First-principles data

Y$_5$Bi$_4$Se (space group #87) | r²SCAN+rVV10 | formation energy from the elements -1.31 eV/atom
HfTi$_5$N$_5$ (space group #12), (010) slab | RPBE | H adsorption energy (RPBE) -0.50 eV
wurtzite GaAs (space group P63mc) | r²SCAN+rVV10 | G-modulus 47 GPa | modulus of elasticity 117 GPa; vs experiment: GaAs (F-43m): shear modulus 46.6 GPa, Young's modulus 116 GPa
Mn$_{11}$Ge$_8$ (space group #62) | r²SCAN | V/N 14.1 Å³/atom
Ge$_4$TeSe$_3$ (space group #160) | r²SCANh | calculated E$_g$ 0.89 eV
Ca$_2$PbSnSi$_2$O$_{10}$ (space group #14) | r²SCAN | theoretical density 5.12 g/cm³ | E$_{hull}$ (compound itself excluded from the hull) 14 meV atom⁻¹ | cohesive energy (E$_{coh}$) 5.57 eV/atom
Na$_3$NiAu$_2$Bi$_3$ (space group #189) | r²SCAN | bulk modulus B 47 GPa
In$_2$S$_3$ (space group #9) | HSE06+D3 | net magnetic moment μ 0.00 μ_B/atom
Tl$_2$ZnO$_2$ (space group #15) | r²SCAN | V/N 20.2 Å³/atom
LiRh$_2$O$_4$ (space group #31) | r²SCAN | theoretical density 6.38 g/cm³ | E$_{hull}$ (compound itself excluded from the hull) 7 meV atom⁻¹ | cohesive energy (E$_{coh}$) 4.63 eV/atom | density of states at the Fermi energy 0.37 per eV per atom
CuInSe$_2$ (space group #55) | r²SCAN+rVV10 | G-modulus 20 GPa | modulus of elasticity 53 GPa; vs experiment: CuInSe2 (I-42d): shear modulus 21.81 GPa (polycrystal, 295 K, from pulse-echo speeds of sound); CuInSe2 (chalcopyrite, I-42d): Young's modulus 68.8 GPa (ultrasound)
Ag$_2$S (space group #63) | HSE | V/N 22.5 Å³/atom; vs experiment: Ag2S (P21/c): volume 18.95 Å³/atom (diffraction)
Cs2Ba2SrO4 (space group P-3m1) | r²SCAN+rVV10 | G-modulus 14 GPa | modulus of elasticity 38 GPa
BaAg$_2$Au$_3$ (space group #191), (10$\bar{1}$1) slab, sites: 2 | RPA, on RPBE's structures (remark: relaxed again to an a axis 6% longer than its try's) | adsorption energy of CO in the random phase approximation -0.09 eV
Ti$_{28}$Au$_{12}$Si$_2$C$_{21}$ (space group #147), (0001) slab | the study of adsorption in HSE06+D4 (starting from r²SCAN's structures) | E$_{ads}$(H) from HSE06+D4 -0.47 eV | E$_{ads}$(Cl) from HSE06+D4 -1.14 eV | HSE06-D4 adsorption energy of H relative to that of Cl 0.67 eV
SnNbO$_4$ (space group #65), (311) slab | r²SCAN+rVV10 (remark: perhaps lowered by a distortion) | surface formation energy 0.54 J/m^2